When monoclinic Li₄AlSbO₆ (No. 5) is calculated with r2SCAN+U, the ΔEf is -2.42 eV atom⁻¹.
When AgBaNdTe3 (Cmcm) is calculated with DFT-PBE, the ΔEf is -1.29 eV atom⁻¹.
When Li2EuSe2 (P-3m1) is calculated with r2SCAN+rVV10, the ΔEf is -1.77 eV atom⁻¹.
When rhombohedral TmPtCu₃In (No. 160) is calculated with DFT (r2SCAN), the ΔEf is -0.54 eV atom⁻¹.
We ran DFT (r2SCAN) on Ac2Ni2Sn (Immm) and found that its ΔEf is -0.42 eV atom⁻¹.
We ran r2SCAN+U+rVV10 on Ca4VO5 (R-3m) and found that its ΔEf is -3.06 eV atom⁻¹.
When CrAsO3 (R-3) is calculated with r2SCAN+rVV10, the ΔEf is -1.90 eV atom⁻¹.
We ran DFT (r2SCAN) on tetragonal PaCo₂Si₂ (No. 129) and found that its ΔEf is -0.71 eV atom⁻¹.
When tetragonal FeRh₄ (No. 87) is calculated with DFT (r2SCAN), the ΔEf is -0.07 eV atom⁻¹.
When tetragonal Pb₂CrWO₆ (No. 107) is calculated with r2SCAN+U, the ΔEf is -1.87 eV atom⁻¹.
We ran DFT (r2SCAN) on orthorhombic Fe₈CH (No. 71) and found that its ΔEf is 0.06 eV atom⁻¹.
We ran r2SCAN+U on Na3Ca2WO6 (C2/m) and found that its ΔEf is -2.49 eV atom⁻¹.
When PbCl2 (Fm-3m) is calculated with hybrid DFT (HSE06), the ΔEf is -1.23 eV atom⁻¹. When PbCl2 (Pnma) is measured, the formation enthalpy is -359.5 kJ/mol (at 298 K).
We ran DFT (r2SCAN) on hexagonal GdIr₄Zn (No. 187) and found that its ΔEf is -0.46 eV atom⁻¹.
We ran DFT-PBE on TaReB (Pmma) and found that its ΔEf is -0.57 eV atom⁻¹.
We ran r2SCAN+rVV10 on PbHg2F6 (I4/mmm) and found that its ΔEf is -1.96 eV atom⁻¹.
We ran DFT-PBE on orthorhombic ScNbBO (No. 59) and found that its ΔEf is -1.81 eV atom⁻¹.
We ran DFT (r2SCAN) on RbP2N3F2 (P31m) and found that its ΔEf is -1.52 eV atom⁻¹.
We ran DFT (r2SCAN) on hexagonal CsAu (No. 194) and found that its ΔEf is -0.31 eV atom⁻¹.
When LiCuO2 (C2/m) is calculated with HSE06+D3, the ΔEf is -1.09 eV atom⁻¹.
When Mn2ON (Cm) is calculated with r2SCAN+rVV10, the ΔEf is -1.17 eV atom⁻¹.
We ran DFT (r2SCAN) on CsBaAl2Si2 (P-3m1) and found that its ΔEf is -0.27 eV atom⁻¹.
We ran r2SCAN+U on monoclinic CoMn₂F₆ (No. 14) and found that its ΔEf is -2.75 eV atom⁻¹.
We ran DFT (r2SCAN) on orthorhombic TaCuSi (No. 62) (no spin) and found that its ΔEf is -0.42 eV atom⁻¹.